Simulation summary

Task: estimate the r²SCAN result for Ti2Mn2BeSi (C2/m).
Answer: mean atomic volume 13.1 Å³/atom

Task: estimate the r²SCAN result for CaYMn2O6 (calcium yttrium manganese oxide) (No. 11).
Answer: mean atomic volume 10.7 Å³/atom

Q: What does r²SCAN give for Sr3CaO4 (Pm-3m)?
A: The mean atomic volume is 16.4 Å³/atom.

Q: What does r2SCAN+U give for CdFe(CO3)2 (No. 2)?
A: The mean atomic volume is 10.6 Å³/atom.

Task: estimate the r²SCAN result for NaTaO3 (R-3).
Answer: mean atomic volume 12.8 Å³/atom
When NaTaO3 (Pnma) is measured, the volume is 11.74 Å³/atom (diffraction).

Q: What does HSE give for Li2CaGeO4 (No. 121)?
A: The mean atomic volume is 10.9 Å³/atom.
Measurements on Li2CaGeO4 (I-42m) find a volume of 10.89 Å³/atom (diffraction).

Q: What does GGA-PBE give for SnNbS2 (tin niobium sulfide) (No. 194)?
A: The mean atomic volume is 21.4 Å³/atom.
As measured, it has a volume of 20.78 Å³/atom (diffraction).

Task: estimate the r²SCAN result for EuAu2Si2 (europium gold silicide) (No. 139).
Answer: mean atomic volume 19.2 Å³/atom
In experiments on EuAu2Si2 (I4/mmm), the volume is 19.15 Å³/atom (diffraction).

Task: estimate the r²SCAN result for PbF4 (lead fluoride) (No. 88).
Answer: mean atomic volume 13.1 Å³/atom
Experiment gives PbF4 (I4/mmm) a volume of 14.48 Å³/atom (diffraction).

Task: estimate the r²SCAN result for K3Cu2O4 (potassium copper oxide) (No. 63).
Answer: mean atomic volume 16.3 Å³/atom

Q: What does r²SCAN give for the Mn-Cu-Al compound Mn9Cu2Al5 (No. 139)?
A: The mean atomic volume is 13.8 Å³/atom.

Task: estimate the r2SCAN+U result for HgMnV2O6 (mercury manganese vanadium oxide) (No. 139).
Answer: mean atomic volume 25.6 Å³/atom

Q: What does r²SCAN give for Ce2Ir3Si5 (cerium iridium silicide) (No. 72)?
A: The mean atomic volume is 17.0 Å³/atom.

Q: What does r²SCAN give for Li7Cd4In2P7 (lithium cadmium indium phosphide) (No. 8)?
A: The mean atomic volume is 19.6 Å³/atom.

Task: estimate the r²SCAN result for Al17Mo4S32 (aluminum molybdenum sulfide) (No. 111).
Answer: mean atomic volume 20.2 Å³/atom

Q: What does r²SCAN give for Rb2HgO2 (rubidium mercury oxide) (No. 139)?
A: The mean atomic volume is 24.4 Å³/atom.
In experiments on it, the volume is 24.39 Å³/atom (diffraction).

Task: estimate the r²SCAN result for Co2RhSn (F-43m).
Answer: mean atomic volume 14.0 Å³/atom

Q: What does r²SCAN give for the Rh-Cu-Al compound RhCuAl (No. 10)?
A: The mean atomic volume is 12.8 Å³/atom.

Q: What does r2SCAN+U give for CoMnTi2O6 (cobalt manganese titanium oxide) (No. 1)?
A: The mean atomic volume is 10.7 Å³/atom.

Q: What does r²SCAN give for MnPd2 (Pnma)?
A: The mean atomic volume is 14.8 Å³/atom.

Q: What does r2SCAN+D4 give for AgCd2Xe2I5 (No. 8)?
A: The mean atomic volume is 46.2 Å³/atom.

Q: What does r²SCAN give for Na2Fe3Ni9As7 (sodium iron nickel arsenide) (No. 174)?
A: The mean atomic volume is 13.7 Å³/atom.

Q: What does r2SCAN+U give for MoP2O7 (P-1)?
A: The mean atomic volume is 13.7 Å³/atom.
When MoP2O7 (Pa-3) is measured, the volume is 12.53 Å³/atom (diffraction).

Task: estimate the r2SCAN+U result for NiZrF6 (nickel zirconium fluoride) (No. 148).
Answer: mean atomic volume 14.3 Å³/atom